DFT results

- rhombohedral Cs2AlTe3O12 (R-3m): r2SCAN meta-GGA cell volume per atom 14.2 Å³ per atom
- tetragonal Rb2GeI2Cl2 (I4/mmm): r²SCAN+rVV10 cell volume per atom 35.2 Å³ per atom
- monoclinic Ag3CuBr6 (P21/c): r²SCAN+rVV10 cell volume per atom 25.5 Å³ per atom
- monoclinic Tl2(SeH)Cl (P21/m): r²SCAN+rVV10 cell volume per atom 25.8 Å³ per atom
- caoxite (CaC2O4·3H2O): r²SCAN+rVV10 cell volume per atom 9.6 Å³ per atom; vs lab value: volume 10.11 Å³/atom (diffraction)
- Nb2Ni2Au (P4/mbm): r2SCAN meta-GGA cell volume per atom 14.8 Å³ per atom
- monoclinic La8RuCu2 (C2/m): r2SCAN meta-GGA cell volume per atom 29.7 Å³ per atom
- KAg2AsSe3S (Cm): r²SCAN+rVV10 cell volume per atom 25.4 Å³ per atom
- monoclinic IrPt5Zn6 (P2/m): r2SCAN meta-GGA cell volume per atom 14.1 Å³ per atom
- orthorhombic YRh6Ga5 (Cmmm): r2SCAN meta-GGA cell volume per atom 14.5 Å³ per atom
- BaEu2Mn2O7 (Cmcm): r²SCAN+U cell volume per atom 12.7 Å³ per atom
- Sc5MnCo6 (Immm): r2SCAN meta-GGA cell volume per atom 14.7 Å³ per atom